Calculated properties

thortveitite-type Cd2As2O7
functional: PBEsol
lattice constant a: 7.005 Å
lattice constant b: 9.091 Å
lattice constant c: 4.912 Å
density: 5.274 g/cm³
mean distance to the nearest neighbour: 1.807 Å
β of the conventional cell: 101.6 °
experiment: a = 6.945, b = 9.037, c = 4.853 Å (X-ray diffraction, on the paper's own axes)

Sn3SeTe2 (P-3m1), neutral Te interstitial, 24-atom cell, from the pure elements
functional: r²SCAN
remark: doubtful: it includes the strain energy of another functional's geometry
formation energy: 3.26 eV

hexagonal HfS2 (P63/mmc, #194), isolated sheet, 4 layers
functional: PBEsol
ionization potential: 6.48 eV

orthorhombic ordered In0.5Ga0.5S (Pmn21, #31), (100) facet, 7.5 Å film
functional: HSE06@PBE
electron affinity: 4.30 eV

Te, slab model of the (100) surface, about 11 Å thick, with S for the outermost Te
functional: r²SCAN+D3(BJ)+SOC
remark: doubtful
work function: 5.79 eV

CaAl2Si2 (P-3m1), (11-20) surface, 4.2 Å film
functional: RPBE
remark: doubtful: it includes the strain energy of another functional's geometry
surface energy: 0.79 J/m²

trigonal Al2InGa3Sb6 (P31m, #157), (10-10) facet, 13.1 Å film
functional: PW91
ionization potential: 4.61 eV

monoclinic HfSnS4 (P21, #4)
functional: PET-OMAD-S (machine-learned potential)
lowest optical phonon at the zone centre (negative if imaginary): 69.86 cm⁻¹

Hf2ZrTiO8 (I-4)
functional: WC
remark: doubtful: the cell and its end members may not have kept one structure
energy of mixing from HfZrO4 and HfTiO4 in the I41/a structure: 3.803 meV/atom

Tl3AsSeS2 (Cm)
functional: PET-OMAD-S (machine-learned potential)
formation energy: -0.28 eV per atom

GeSi3 (R3m), As substituting for Ge, under +4.5% of biaxial strain in the (0001) plane ({111} on the underlying cubic axes), 6.25% As
functional: GFN1-xTB (tight binding)
theoretical widest gap near the Fermi level: 0.261 eV
theoretical gap between filled and empty levels: 0.000 eV

monoclinic ordered Mg0.375Zn0.625S (Pm, #6), neutral Mg vacancy (site 3 of 3), 32-atom cell
functional: PBEsol
remark: doubtful: the moment doesn't fit the electron count, so bands are partly filled on this k-mesh
net spin moment of the cell: 1.013 μB
largest spin moment on one atom: 0.229 μB

orthorhombic Fe3CoPdNi (Amm2, #38)
functional: rev-vdW-DF2
net magnetic moment: 1.72 μB per atom

RuVCN (P3m1), W substituting for V (next to 6 N), 1 in 8
functional: r²SCAN
lattice constant a: 2.829 Å
lattice constant c: 10.87 Å
mean distance from the doped site to its 6 nearest neighbours: 2.084 Å
change in volume per atom: 1.238 %

galena (PbS) (Fm-3m, #225), P on the S site, 1 in 16
functional: PET-OMat-S (machine-learned potential)
substitution energy: 1.62 eV

monoclinic ordered In0.5Ga0.5P0.25Sb0.75 (Cm, #8)
functional: PBEsol
mean distance from In to its 4 nearest neighbours: 2.734 Å
mean distance from Ga to its 4 nearest neighbours: 2.605 Å

L12 Ni3Fe (Pm-3m, #221), (111) facet, 8.1 Å film
functional: PBEsol
mean distance to the nearest neighbour: 2.418 Å
distance between the film's outermost nuclei: 5.979 Å
shortest distance between two atoms: 2.396 Å

monoclinic Sn3SiGe2O12 (P2, #3)
functional: optB88-vdW
remark: doubtful
hole mass (harmonic mean over directions): 3.876 m_e

2H-WSSe
functional: LDA (VWN)
theoretical band gap: 0.74 eV
experiment: WSSe (P3m1): optical gap = 1.9 eV (film, 1 layer, 0 K, photoluminescence)

HgZn7S8 (Pm)
functional: PBE
volume: 21.0 Å³ per atom

rhombohedral Ta2Nb2C3 (R3m, #160)
functional: PET-OMAD-S (machine-learned potential)
bulk modulus: 248 GPa

cubic ordered AlAs0.25P0.75 (P-43m, #215)
functional: PBEsol
remark: doubtful
static dielectric constant: 10.8

pyrite-type PdSe2, (001) facet, 9.4 Å film
functional: r²SCAN
mean distance to the nearest neighbour: 2.451 Å
distance between the film's outermost nuclei: 7.886 Å
shortest distance between two atoms: 2.372 Å

trigonal ordered Cd0.5Hg0.5S (P3m1, #156), (11-20) facet, 8.3 Å film
functional: MACE-MPA-0 (machine-learned potential)
surface energy: 0.20 J/m²